NaBeBi (P6₃/mmc) by r2SCAN => calculated energy gap 1.09 eV
In₄AlSb₅ (Imm2) by B3LYP => calculated energy gap 0.67 eV
InAl₅AsSb₅ (P3m1), external pressure of 3 GPa by rev-vdW-DF2 => calculated energy gap 0.62 eV
AlNbO₄ (P2₁2₁2) by LDA => calculated energy gap 2.05 eV
B₅P₃BiSb (R3m) by LDA => calculated energy gap 0.00 eV
CdZnTe₂ (R3m) by DD-r²SCANH => calculated energy gap 1.77 eV
Al5N2Sb3 (Imm2) by WC => calculated energy gap 0.00 eV
α-Ga2O3 (R-3c) by r²SCANh => calculated energy gap 4.59 eV [lab value: band gap = 5.1 eV (α, corundum)]
Cd₂Sn₂P₃Sb (C2) by r2SCAN => calculated energy gap 0.43 eV
SnSi₃ (P3m1) by HSE06 => calculated energy gap 0.49 eV
Hg₄AsP₇ (P1) by evGW@r²SCAN => calculated energy gap 1.78 eV
NaAg₃ZrSe₄ (P4̄3m) by M08-HX => calculated energy gap 4.34 eV
Cd₂AgGaTe₄ (I4̄2m) by r2SCAN => calculated energy gap 0.92 eV
Y₃ScC₂Te₂ (P3m1) by PBEsol => calculated energy gap 0.00 eV
ZrAuGe (P6̄m2) by v2-sregTM => calculated energy gap 0.00 eV
GeSnS₃Te (P3m1) by TM => calculated energy gap 0.00 eV
TeS₂ (C2), applied [001]–[010] shear of +4.5% by HSE06+D3 => calculated energy gap 2.11 eV
Hf₃ZrN₄Se₂ (Cm) by evGW0@PBEsol => calculated energy gap 1.25 eV
In₃GaTe₂SeS (Cm), applied [001]–[010] shear of +6.75% by DD-RSH-CAM => calculated energy gap 1.45 eV
CrRu2Pb (R-3m) by PBEsol+DMFT => calculated energy gap 0.00 eV
RhPt₂Sn (P4/mmm), -2.4% axial strain in the [110] direction by r²SCAN-L => calculated energy gap 0.00 eV
PtSe (P4₂/mmc) by HSE06 => calculated energy gap 0.92 eV
half-Heusler ScPtSb (F-43m) by SCAN => calculated energy gap 0.63 eV
K₂TeBr₆ (I4/m) by B3PW91 => calculated energy gap 3.32 eV [lab value: K2TeBr6 (P21/c): optical gap = 2.17 eV (optical)]
GeSi5 (I-4m2) by PBEsol => calculated energy gap 0.43 eV
MgMo₂Si₂ (P4/mbm) by HISS+SOC => calculated energy gap 0.00 eV
CdZnHg2SeTe3 (Cm) by HISS => calculated energy gap 1.05 eV
α-B (R-3m), +1.5% uniaxial strain along [11-20], other dimensions held by HSE06 => calculated energy gap 2.28 eV [lab value: unstrained B (phase not stated): band gap = 1.55 eV (298 K)]
Cs₂O (P4₂/mnm) by HSE06 => calculated energy gap 1.13 eV [lab value: Cs2O (R-3m): band gap = 2.0 eV (n-type)]
In2SnS5 (P1), on the lattice of In2SnSe5 by v2-sregTM => calculated energy gap 1.68 eV
Ag2PS3 (Imm2), on the lattice of Ag2AsS3 by HSE06 (remark: doubtful: it relaxed to a cell whose proportions differ from the given one's by over 8%) => calculated energy gap 0.00 eV
ZrSeTe (C2/m), +0.8% axial strain in the [100] direction by HSE06 (remark: doubtful) => calculated energy gap 0.23 eV